Computed values

With PBE0, we obtain for BaZrSi2O7 (C2) (at the lattice parameters of SrZrSi2O7) a calculated smallest direct gap of 7.361 eV.
Calculations on RbAgHfF6 (P312) with DFT (PBEsol) yield a shear modulus (Hill average) of 6.76 GPa, a Young's modulus (Hill average) of 18.31 GPa, an elastic constant C11 of 39.04 GPa, an elastic constant C12 of 28.28 GPa and an elastic constant C13 of 14.92 GPa.
With SCAN, we obtain for Ti6ZnGa (Pm-3) a calculated band gap of 0.00 eV.
In experiments on unstrained GdScO3 (Pnma), the highest zone-centre phonon is 669 cm⁻¹ (single crystal, polarized Raman scattering at room temperature). Calculations on perovskite GdScO3 ([001] axis strained uniaxially by -2%) with hybrid DFT (HSE06) (remark: without LO-TO splitting) yield a top optical phonon of 676 cm⁻¹.
With MGGAC, we obtain for ScIn2N3 (P3m1) (-2% biaxial strain in the (0001) plane) a calculated smallest direct gap of 1.208 eV.
Calculations on SnGeSi (C2/m) ((100) biaxial strain, ε = -0.8%) with hybrid DFT (HSE06) yield a lowest optical phonon at the zone centre (negative if imaginary) of 60.81 cm⁻¹.
Calculations on VCu3 (Pm-3m) with HSE12 yield a density of states within about 0.2 eV of the Fermi level of 0.215 states/eV per atom, a spin polarisation near the Fermi level of -38.02 % and a largest spin moment on one atom of 2.808 μB.
Calculations on ordered RbCl0.25Br0.75 (Pm-3m) with hybrid DFT (HSE06) yield a mean electron mass of 0.39 electron masses.
With DFT (r2SCAN), we obtain for B20 CoSi (P213) ([111] axis strained uniaxially by -1.5%) a lowest optical phonon at the zone centre (negative if imaginary) of 208.6 cm⁻¹.
With DFT (PBEsol), we obtain for CsK3AuCl3 (Pm-3m) (-3% biaxial strain in the (111) plane) a calculated band gap of 3.77 eV.
With PET-MAD-S 1.6 (machine-learned potential), we obtain for Hf4C2AsSe (P-6m2) a lowest optical phonon at the zone centre (negative if imaginary) of 72.83 cm⁻¹.
With DFT (PBEsol), we obtain for LiYSe2 (P4/mmm) an energy of formation of -1.64 eV per atom.